Computed values

DFT-PBEsol run on magnesium metasilicate in C2/m, #12 finished: unit-cell parameter a = 10.69 angstrom, b = 2.801 angstrom, unit cell dimension c = 6.327 angstrom
DFT-PBEsol run on α-HGaO2 in Pnma, #62 finished: unit-cell parameter a = 9.809 angstrom, b = 2.975 angstrom, unit cell dimension c = 4.466 angstrom, ρ = 5.236 g/cm3, average nearest-neighbor distance ⟨dNN⟩ = 1.387 angstrom, shortest interatomic distance = 1.054 angstrom; vs observed: a = 9.791, b = 2.973, c = 4.517 Å (293 K, diffraction, on the paper's own axes), density 5.23 g/cm³ (orthorhombic, 298 K)
DFT-PBEsol run on yttrium orthotantalate in P21, #4 finished: unit-cell parameter a = 5.133 angstrom, b = 5.178 angstrom, unit cell dimension c = 5.333 angstrom
DFT-PBE run on TiTa3NbC5 in Imm2, #44 finished: unit-cell parameter a = 3.155 angstrom, b = 4.444 angstrom, unit cell dimension c = 15.76 angstrom, ρ = 11.18 g/cm3, average nearest-neighbor distance ⟨dNN⟩ = 2.213 angstrom, shortest interatomic distance = 2.197 angstrom
DFT-PBEsol run on R8 Ge in R-3 finished: unit-cell parameter a = 9.858 angstrom, unit cell dimension c = 5.867 angstrom
DFT-PBEsol run on CaFe2P2 in I4/mmm, #139 finished: unit-cell parameter a = 3.787 angstrom, unit cell dimension c = 9.639 angstrom, ρ = 5.135 g/cm3, average nearest-neighbor distance ⟨dNN⟩ = 2.342 angstrom, shortest interatomic distance = 2.180 angstrom; vs observed: a = 3.855, c = 9.985 Å (diffraction)
DFT-PBE run on Zr3Cu4Si2 in P-62m, #189 finished: unit-cell parameter a = 6.387 angstrom, unit cell dimension c = 3.994 angstrom; vs observed: a = 6.372, c = 3.98 Å (diffraction)
DFT-PBE run on CdZn2Se3 in P3m1 finished: unit-cell parameter a = 4.156 angstrom, unit cell dimension c = 10.26 angstrom, ρ = 5.193 g/cm3, average nearest-neighbor distance ⟨dNN⟩ = 2.512 angstrom, mean bond length at the Se site for 4-fold coordination = 2.555 angstrom
DFT-PBE run on zinc-blende cadmium(II) telluride, Cl_Te defect, site fraction 1/16 finished: unit-cell parameter a = 6.602 angstrom, avg. dopant–NN distance (4 neighbors) = 2.932 angstrom, change in average atomic volume = 0.363 %
DFT-PBE run on W2GeSi3 in Amm2, #38 finished: unit-cell parameter a = 4.608 angstrom, b = 4.609 angstrom, unit cell dimension c = 7.969 angstrom
DFT-r2SCAN run on SrHBr in P4/nmm, Cl substituting for Br, 1 in 16 finished: unit-cell parameter a = 4.217 angstrom, unit cell dimension c = 7.310 angstrom, avg. dopant–NN distance (9 neighbors) = 3.212 angstrom, change in average atomic volume = -0.607 %
DFT-PBE run on Al5As4Sb in Cm, #8, P_As defect (site 1 of 4), site fraction 1/12 finished: unit-cell parameter a = 7.120 angstrom, b = 4.112 angstrom, unit cell dimension c = 16.96 angstrom, avg. dopant–NN distance (4 neighbors) = 2.430 angstrom, change in average atomic volume = -0.832 %